Calculated properties

compound  symmetry  case  experimental value  theory  atomic volume [Å³ per atom]
La3Se2F2  R-3m  -  -  r²SCAN  23
rhombohedral Ba<sub>2</sub>LaCu<sub>2</sub>Si<sub>2</sub>  No. 166  -  -  r²SCAN+rVV10  29
orthorhombic Na<sub>5</sub>AlO<sub>4</sub>  No. 59  -  Na5AlO4 (Pbca): volume = 13.29 Å³/atom (diffraction)  r²SCAN  14
ilmenite-type KSbO<sub>3</sub>  -  -  volume = 15.11 Å³/atom (diffraction)  PBE0  15
tetragonal WMo<sub>2</sub>O<sub>6</sub>  No. 136  -  -  r²SCAN+U+rVV10  12
monoclinic CuHg<sub>2</sub>InSe<sub>4</sub>  No. 8  -  -  r²SCAN+rVV10  26
BaPaN2  P63/mmc  -  -  r²SCAN+rVV10  18
1T-TiSe<sub>2</sub>  No. 164  -  volume = 21.80 Å³/atom (diffraction)  r²SCAN+D4  22
Ti4Pt2B9  P3m1  -  -  r²SCAN  9
cubic GaF  No. 225  -  -  r²SCAN  18
In4Al2S9  P21  -  -  r²SCAN+rVV10  23
rhombohedral NiGeO<sub>3</sub>  No. 148  -  -  r²SCAN  10
CaSb2O4  P21/m  -  -  r²SCAN  17
tetragonal Mg<sub>19</sub>GeSe<sub>6</sub>S<sub>14</sub>  No. 87  -  -  r²SCAN+rVV10  18
monoclinic In<sub>2</sub>Se<sub>3</sub>  No. 12  spin-restricted  In2Se3 (R-3m): volume = 27.85 Å³/atom (diffraction)  r²SCAN+rVV10  27
Mg4Zn3O7  P63  -  -  r²SCAN  12
Ca12NiCu11As12  P-62m  -  -  HSE06  20
orthorhombic W<sub>3</sub>NiB<sub>3</sub>  No. 63  -  -  r²SCAN  10
rhombohedral Mg<sub>2</sub>Ti<sub>3</sub>Pt<sub>23</sub>  No. 166  -  -  r²SCAN  15
orthorhombic AgAu<sub>2</sub>Al<sub>3</sub>O<sub>6</sub>  No. 63  -  -  r²SCAN  11
monoclinic Ba<sub>3</sub>Ta<sub>3</sub>O<sub>10</sub>  No. 12  spin-restricted  -  r²SCAN  15
orthorhombic ZrSe<sub>2</sub>  No. 63  -  -  r²SCAN+rVV10  27
tetragonal HgInAlS<sub>4</sub>  No. 82  -  -  r²SCAN  24
orthorhombic K<sub>3</sub>VS<sub>4</sub>  No. 62  -  volume = 27.56 Å³/atom (diffraction)  r²SCAN+rVV10  27
tetragonal MoSiSb  No. 129  -  -  r²SCAN  18
rhombohedral Ba<sub>2</sub>CaLa<sub>5</sub>Ga<sub>12</sub>  No. 166  -  -  r²SCAN+rVV10  28
CsGdO2  P63/mmc  -  -  r²SCAN  19
SrSn3Nb8O24  P1  -  -  r²SCAN  13
monoclinic Pt<sub>4</sub>Ag<sub>3</sub>Au<sub>5</sub>  No. 8  -  -  r²SCAN  17
monoclinic HfTi<sub>2</sub>O<sub>6</sub>  No. 12  -  -  r²SCAN+rVV10  12
orthorhombic La<sub>2</sub>ThTe<sub>5</sub>  No. 62  -  -  r²SCAN  34
monoclinic Ba<sub>9</sub>La<sub>2</sub>S<sub>12</sub>  No. 12  -  -  r²SCAN+rVV10  32